Compound & Space group & System & expt. & Method & Remark & Result \\
\hline
MnFeCo$_6$ & P4/mmm, #123 & +1.2% (100) biaxial strain & - & DFT-PBEsol & doubtful & spin polarization near the Fermi level -4.96 % \\
L21 MnNi$_2$Si & - & - & - & DFT (LDA) & - & spin polarization near the Fermi level -25.84 %; maximum site-projected spin moment 3.163 μB \\
Ba2RuNbO6 & P4/mmm & - & - & DFT (LDA) & doubtful & spin polarization near the Fermi level -16.40 % \\
C1b MnPtSb & - & - & ordered moment 4.02 μB (for Mn, XMCD sum rules) & SCAN & - & spin polarization near the Fermi level 38.26 %; maximum site-projected spin moment 4.064 μB \\